Computed values

| formula | symmetry | system | functional | remark | result | experimental value |
|---|---|---|---|---|---|---|
| C3N6Y2 | C2/m, monoclinic | manganese replacing yttrium, 25% Mn doping | HSE06 | - | theoretical maximum gap around the Fermi energy 1.775 eV; theoretical HOMO-LUMO gap 0.517 eV; net magnetic moment of the simulation cell (spin only) 4 Bohr magnetons; maximum atom-resolved spin moment 3.803 Bohr magnetons | - |
| orthorhombic YbBr₂ | Pnnm, orthorhombic | - | HSE06 | - | average volume per atom 32.6 Å3/atom | volume 33.46 Å³/atom (diffraction) |
| tetragonal V₃Cr₂Ru (1 0 1) surface | P4/mmm, tetragonal | 5.5 Å thick | r²SCAN+rVV10 | - | work function 4.05 eV | - |
| rhombohedral AgInSeTe (11-20) surface | R3m, rhombohedral | 4.4 Å thick | r2SCAN | - | surface energy per unit area 0.15 J/m² | - |
| SrAl2 | P6/mmm | (11-20) surface, 11.6 Å film | PBEsol | doubtful: the reference from which the result counts may be unsound | surface energy per unit area 1.11 J/m² | - |
| ZrTiSi | - | (001)-oriented slab, slab thickness of about 7 Å, indexed in the ordered cell, Zr atoms nearest the surface replaced with Hf | PBEsol | - | theoretical band gap 0.00 eV | - |
| Nb3Ni2 | I4/mmm | - | PBEsol | - | electronic density of states near the Fermi level (within about 0.4 eV) 0.975 states/eV per atom | - |
| orthorhombic Ga₅NPAs₃ | Imm2, orthorhombic | C at the N position (CN), 1 in every 5 substituted | r2SCAN | - | cell length a 3.814 Å; cell parameter along the b axis 3.815 Å; lattice constant c 26.93 Å; average distance from the dopant site to its 4 nearest neighbors 2.104 Å; relative change in volume per atom 0.226 % | - |
| rhombohedral Co₂Pd₂Ni₃ | R3m, rhombohedral | Rh at the Co position (RhCo) (next to 6 Co, 3 Ni and 3 Pd), 25% Rh-doped | BEEF-vdW | doubtful | electronic density of states near the Fermi level (within about 0.4 eV) 1.399 states/eV per atom | - |
| Hf3Ti2C5 | Immm | (010) surface, 6.8 Å film | PBEsol | - | work function 4.14 eV | - |
| RbCN4HO | P-1 | - | LDA | - | theoretical maximum gap around the Fermi energy 3.851 eV; theoretical HOMO-LUMO gap 3.851 eV | - |
| orthorhombic SrCaInN | Cmcm, orthorhombic | - | PET-MAD-S 1.6 (machine-learned potential) | - | average volume per atom 24.4 Å3/atom | - |
| monoclinic Cd₄ZnSe₄Te | Cm, monoclinic | neutral Se vacancy (VSe) (site 2 of 4), 30-atom supercell | HSE06 | - | theoretical maximum gap around the Fermi energy 1.812 eV; theoretical HOMO-LUMO gap 1.812 eV | - |
| rhombohedral CrCl₃ | R-3, rhombohedral | 2D form, 1 monolayer | vdW-DF-cx | - | E_vac − E_CBM 4.90 eV | - |
| orthorhombic Zr₄IrRhCo₂ | Amm2, orthorhombic | - | HSE06 | - | average volume per atom 17.2 Å3/atom | - |
| Rb2TeSe2 | Cmc21 | (110) surface, 12.7 Å film | HSE06 | - | theoretical band gap 1.96 eV | - |
| trigonal Mg₆Pt₂Ag (10-11) surface | P-3m1, trigonal | 3.6 Å thick | r2SCAN | - | work function 3.40 eV | - |
| In4HgSe3 | Pmn21 | - | HSE06 | doubtful: it includes the strain energy of another functional's geometry | heat of formation -0.39 eV atom⁻¹ | - |
| tetragonal Pd₅ZnBi | P4/mmm, tetragonal | P at the Bi position (PBi), 1 in every 4 substituted | r²SCAN+SOC | - | electronic density of states near the Fermi level (within about 0.4 eV) 0.486 states/eV per atom | - |
| kesterite-type Ag₂ZnGeSe₄ | - | Ga at the Ge position (GaGe), 1 in every 5 substituted | HSE06 | - | theoretical maximum gap around the Fermi energy 1.220 eV; theoretical HOMO-LUMO gap 0.000 eV | - |
| trigonal La₃PdAl₃Si₂ | P31m, trigonal | - | HSE06 | - | electronic density of states near the Fermi level (within about 0.4 eV) 0.383 states/eV per atom | - |
| orthorhombic MgTi₄N₅ (0 0 1) surface | Immm, orthorhombic | 14.9 Å thick | HISS | - | work function 3.16 eV | - |
| monoclinic CaTiGeO₅ | C2/c, monoclinic | vanadium at the Ti position, 1 in every 4 substituted | r²SCAN+D3(BJ)-ATM | - | net magnetic moment of the simulation cell (spin only) 1 Bohr magnetons; maximum atom-resolved spin moment 0.842 Bohr magnetons | - |
| monoclinic Al₄Ga₂PN₅ | C2, monoclinic | - | r2SCAN | - | volumetric mass density 4.810 g/cc; ⟨d_NN⟩ 2.014 Å; cell length a 5.270 Å; cell parameter along the b axis 9.247 Å; lattice constant c 5.249 Å; β angle of the conventional unit cell 109.9 ° | - |
| SrLa₄Pt₄ | - | (100)-oriented slab, ca. 10 Å thick, in the ordered crystal's own setting | HISS | - | work function 2.98 eV | - |
| trigonal ZrSn₂S₂Se₄ | P3m1, trigonal | Bi at the Sn position (BiSn) (next to 3 S and 3 Se), 1 in every 8 substituted | HSE06+D3(BJ) | - | theoretical HOMO-LUMO gap 0.000 eV | - |
| monoclinic CaPdF₅ | C2/c, monoclinic | O at the F position (OF) (site 1 of 3), 3.33% O-doped | HSE06 | doubtful: a hybrid seldom loses a moment, so this one has probably kept a false state from its start | theoretical maximum gap around the Fermi energy 0.462 eV; theoretical HOMO-LUMO gap 0.000 eV; net magnetic moment of the simulation cell (spin only) 0.000 Bohr magnetons; maximum atom-resolved spin moment 0.700 Bohr magnetons | - |
| orthorhombic SrGaP | Pnma, orthorhombic | Cl at the P position (ClP), 1 in every 8 substituted | r2SCAN | - | substitutional energy -0.56 eV | - |
| monoclinic RhPoAt | C2/m, monoclinic | 2D form, 2-layer | HSE06+D3(BJ) | - | theoretical band gap 0.84 eV | - |
| Hf₂TiSe₂Te₄ | - | Br at the Te position (BrTe) (next to 3 Hf) in a sheet, 1 in every 12 substituted | HSE06 | doubtful: it includes the strain energy of another functional's geometry | substitutional energy -0.64 eV | - |
| orthorhombic TaWSi | Pnma, orthorhombic | neutral W vacancy (VW), 24-atom supercell | HSEsol | - | electronic density of states near the Fermi level (within about 0.4 eV) 0.383 states/eV per atom | - |
| tetragonal HfGeSe (1 0 0) surface | P4/nmm, tetragonal | 14.7 Å thick | r²SCAN+D3(BJ)-ATM | doubtful | work function 4.41 eV | - |